{"compound": "orthorhombic Cd5Ga3", "space_group": "Pmmm, #47", "system": "+3% biaxial strain parallel to (010)", "method": "PBEsol+D3", "calculated energy band gap [eV]": 0.00}
{"compound": "orthorhombic PtIrSi2", "space_group": "Pmn2_1, #31", "system": "-1% biaxial strain parallel to (001)", "method": "PET-OMat-S (machine-learned potential)", "volume [Å³ per atom]": 14.7}
{"compound": "monoclinic GaAlO3", "space_group": "Cm, #8", "method": "DFT (PBEsol)", "remark": "doubtful", "hole effective mass (harmonic mean over directions) [m₀]": 3.760}
{"compound": "AgCu5Sn2", "space_group": "Pm", "system": "+1% biaxial strain in the (010) plane", "method": "DFT (PBEsol)", "longest center-to-vertex distance in the Ag coordination polyhedron [Å]": 2.987, "perpendicular strain ε⊥ along the (010) normal [%]": -1.108}
{"compound": "cubic MnRhNiPb", "space_group": "F-43m, #216", "method": "PET-OMat-S (machine-learned potential)", "stiffness matrix element C11 [GPa]": 102.2, "stiffness matrix element C12 [GPa]": 142.0, "stiffness matrix element C44 [GPa]": 49.19}
{"compound": "demicheleite-(Br) (bismuth sulfide bromide)", "system": "uniaxially strained by +0.75% along [010]", "method": "DFT-LDA", "volume [Å³ per atom]": 25.9, "measured": "unstrained BiSBr (Pnma): volume 26.00 Å³/atom (diffraction)"}
{"compound": "triclinic ordered AlTa0.5Nb0.5N2O", "space_group": "P1, #1", "method": "PET-OMat-S (machine-learned potential)", "volume [Å³ per atom]": 16.5}
{"compound": "rhombohedral scandium aluminate", "space_group": "R32, #155", "system": "R3 ordering, 29% unlike pairs", "method": "SevenNet-0 (machine-learned potential)", "bulk modulus [GPa]": 198, "measured": "ScAlO3 (GdFeO3-type perovskite, Pnma): bulk modulus 218 GPa (isothermal, from high-pressure compression)"}
{"compound": "RuFeSi4", "space_group": "R-3m", "method": "MACE-MPA-0 (machine-learned potential)", "heat of formation [eV/atom]": -0.28}
{"compound": "orthorhombic ordered Sn0.5Si0.5HfO4", "space_group": "Immm, #71", "method": "SevenNet-l3i5 (machine-learned potential)", "volume [Å³ per atom]": 11.5}
{"compound": "tetragonal barium titanium oxide", "method": "DFT (PBE)", "calculated energy band gap [eV]": 1.88, "measured": "band gap 3.3 eV (perovskite, approximate)"}
{"compound": "Ni", "space_group": "P63/mmc", "system": "started as P63/mmc", "method": "PET-OMat-S (machine-learned potential)", "E − E_fcc [meV/atom]": 13.12}
{"compound": "HfTaC2", "space_group": "R-3m", "system": "+1.6% uniaxial strain along [1-100]", "method": "DFT (PBE)", "volume [Å³ per atom]": 11.9}
{"compound": "gallium(III) nitride", "system": "under biaxial strain of +4.5% in the (0001) plane, other dimensions fixed", "method": "DFT (PBEsol)", "strain energy per atom [meV/atom]": 57.50}
{"compound": "monoclinic manganese dichloride", "space_group": "C2/m, #12", "method": "rVV10", "shortest Cl–neighbor distance in the first coordination shell [Å]": 2.548, "longest center-to-vertex distance in the Cl coordination polyhedron [Å]": 2.554}
{"compound": "La2TiMnO6", "space_group": "P4/mmm", "method": "PBE+U", "net magnetic moment μ [μ_B/atom]": 0.42}
{"compound": "alpha-germanium monosulfide", "method": "GLLB-SC", "electron effective mass [m₀]": 0.28}
{"compound": "tetragonal Na3ScF2Cl4", "space_group": "I4/mmm, #139", "system": "in the Na3ScF2Br4 lattice", "method": "r2SCAN meta-GGA", "remark": "doubtful", "hole effective mass (harmonic mean over directions) [m₀]": 4.447}
{"compound": "trigonal WTiS3Se", "space_group": "P3m1, #156", "system": "pressure: 1.5 GPa", "method": "DFT-LDA", "DOS near EF (about ±0.2 eV) [states/eV per atom]": 0.287}
{"compound": "Ag2Cu2SeTe", "space_group": "P4mm", "method": "PET-OMAD-S (machine-learned potential)", "volume [Å³ per atom]": 18.1}
{"compound": "2H-Si0.5Ge0.5", "system": "uniaxially strained by +2.4% along [11-20]", "method": "PET-OMAD-S (machine-learned potential)", "volume [Å³ per atom]": 21.5}
{"compound": "ZrSi5C5Sn", "space_group": "Cm", "method": "DFT (PBEsol)", "average Zr-site bond length (4 nearest neighbors) [Å]": 2.609}
{"compound": "Pt3SSe4Te", "space_group": "Cm", "method": "DFT (PBE)", "remark": "doubtful: it includes the strain energy of another functional's geometry", "heat of formation [eV/atom]": -0.08}
{"compound": "orthorhombic Fe2CoPt", "space_group": "Amm2, #38", "system": "uniaxially strained by -1.5% along [001]", "method": "DFT (PBE)", "net magnetic moment μ [μ_B/atom]": 1.86}
{"compound": "cubic perovskite BZO", "system": "Pm-3m starting model", "method": "DFT-LDA", "shear modulus (VRH average) [GPa]": 103.9, "VRH Young's modulus [GPa]": 260.3, "stiffness matrix element C11 [GPa]": 349.9, "stiffness matrix element C12 [GPa]": 88.17, "stiffness matrix element C44 [GPa]": 88.98, "measured": "shear modulus 97.2 GPa (polycrystal, 96% dense, 298 K), Young's modulus 243 GPa"}
{"compound": "orthorhombic CsGdCdTe3", "space_group": "Cmcm, #63", "method": "PBE+U", "cell length a [Å]": 4.584, "lattice parameter b [Å]": 17.36, "length of lattice vector c [Å]": 11.98, "measured": "a = 4.512, b = 16.783, c = 11.818 Å (293 K, diffraction, on the paper's own axes)"}
{"compound": "cubic lead titanium oxide", "method": "r2SCAN meta-GGA", "calculated Eg (direct) [eV]": 1.928}
{"compound": "LiTaF3", "space_group": "R-3", "method": "DFT (PBE)", "volume [Å³ per atom]": 11.0}
{"compound": "tetragonal ordered Ge0.1Si0.9", "space_group": "I-4, #82", "method": "PET-OMat-S (machine-learned potential)", "bulk modulus [GPa]": 84}
{"compound": "monoclinic Na2Co2C2O7", "space_group": "Cc, #9", "method": "r2SCAN meta-GGA", "highest spin moment of any atom [Bohr magnetons]": 2.560}
{"compound": "HfTi3O8", "space_group": "P2", "method": "r2SCAN meta-GGA", "volume [Å³ per atom]": 10.7}
{"compound": "pyrochlore Y2Mn2O7", "system": "ferromagnetically ordered", "method": "HSE06 hybrid DFT", "highest spin moment of any atom [Bohr magnetons]": 3.024}